Simulation summary

According to DFT-PBE, diopside (CaMgSi2O6) ([010] axis strained uniaxially by +0.75%) has a volume of 11.5 Å³/atom. Experimentally, unstrained CaMgSi2O6 (C2/c) has a volume of 10.93 Å³/atom (10 K, diffraction).

At the DFT (LDA) level, Cu3S2 (P4mm) shows a DOS near EF (about ±0.2 eV) of 0.621 states/eV per atom.

At the revTPSS level, CoAl (Pm-3m, #221) (lattice fixed to that of IrAl) (remark: doubtful) shows a degree of spin polarisation around EF of 52.75 %.

At the SevenNet-0 (machine-learned potential) level, Pb2HfTiO6 (Fm-3m, #225) shows a volume of 13.4 Å³/atom.

According to PW91, La2ScTiO6 (I4/m) has an electronic DOS g(EF) of 0.523 states/eV per atom.

At the revPBE level, MnGa2Al (Fm-3m, #225) (lattice fixed to that of MnPt2Al) shows a calculated E_gap of 0.00 eV.

At the DFT (LDA) level, gamma-CuBr (F-43m, #216) shows a Voigt-Reuss-Hill Poisson ratio ν_VRH of 0.431, a longitudinal wave velocity of the polycrystalline aggregate of 3.826 km s⁻¹, a vt (polycrystal) of 1.336 km s⁻¹ and a Debye temperature derived from elastic moduli of 164.2 K. In experiments on it, the longitudinal speed of sound is 3.33 km/s (single crystal, low temperature, resonant Brillouin scattering) and the Debye temperature is 207 K (300 K).

According to HSE06@PBE, LaTaO4 (Cmc21) has a calculated E_gap of 5.28 eV.

According to DFT-r2SCAN, YGaAl2N4 (Pm) has a calculated E_gap of 2.58 eV.

According to HSE06@PBE, cubic GaN ([111] axis strained uniaxially by -1.5%) has a calculated E_gap of 2.75 eV. Measurements on unstrained GaN (zincblende, F-43m) find a band gap of 3.3 eV (0 K).

According to DFT-PBE, Zr2HF (P-4m2) (at 6 GPa) has a volume of 13.9 Å³/atom.

According to DFT-PBE, Cd2SeTe (P3m1) has a volume of 33.1 Å³/atom.